Computed values

crystal; symmetry; case; method; remark; theoretical VBM–CBM gap [eV]; expt.
Ag4 Hg2 S5 Se3 Sn2; P1; -; B1WC; -; 0.78; -
Te4 Ti5; I4/m; -; HISS; -; 0.00; -
FeSi-type osmium monosilicide; P2_13; -; HSEsol; -; 1.14; band gap = 0.34 eV (direct)
GeSbTe3; P21/m; -; SOGGA; -; 0.00; -
Cs2RbI3; Immm; -; DFT-HSE06; -; 4.81; -
HfZrAg; P4/mmm; (110) surface, 4.5 Å film; DFT-PBEsol; -; 0.00; -
Al5 Ni4 Ti1(1 1 0) slab; P4/mmm; 8.1 Å thin film; DFT (LDA); -; 0.00; -
CaTcF6; Fm-3m; (110) surface, 8.8 Å film; DFT-PBEsol; -; 0.00; -
N8 Si1 Sn1 Y4 Zn2; Cm; -; N12-SX; -; 1.87; -
Ag2 Ba1 In4 Rh1(11-20) slab; R-3m; 6.9 Å thin film; DFT-PBEsol; -; 0.00; -
ZrTiAg; -; (101) film, about 10 Å thick; DFT-r2SCAN; -; 0.00; -
CdCl2-type cobaltous chloride; -; 2D sheet, 1L; DFT-HSE06; -; 4.13; CoCl2 (R-3m): band gap = 3.9 eV (film, 1 layer, scanning tunnelling spectroscopy at low temperature)
W2S3Se; Pc; -; DFT-PBEsol; -; 1.06; -
C4 Mg1 N8 Zn3; R-3m; -; DFT-HSE06; -; 3.40; -
Sr3VPO8; R3m; -; DFT-PBEsol; -; 3.81; -
Al3 In1 P3 Sb1; Pm; -; DFT-r2SCAN; -; 0.89; -
Sb1 Sn1 Ti1(1 0 0) slab; Fddd; 8.2 Å thin film; DFT-HSE06; -; 0.00; -
Se4 Ti5(0 0 1) slab; I4/m; 3.4 Å thin film; DFT-HSE06; doubtful: the gap is so narrow that the bands may be crossed or inverted; 0.06; -
Mg2 Rh1 Sr1(0 0 1) slab; Cmcm; 16.0 Å thin film; r2SCAN+SOC; -; 0.00; -
Co3 Ge1 Ti2; P6_3/mmc; -; DFT-PBEsol; -; 0.00; -
magnesium zirconium trioxide; R3c; -; DFT-HSE06; -; 6.52; -
FrRb4H5; Immm; (100) surface, 8.5 Å film; MVS; doubtful; 3.20; -
lutetium orthoniobate; P2/c; -; mBJ; -; 4.20; -
Rh8Co; I4/mmm; (001) surface, 3.7 Å film; HISS; not the ground state; 0.00; -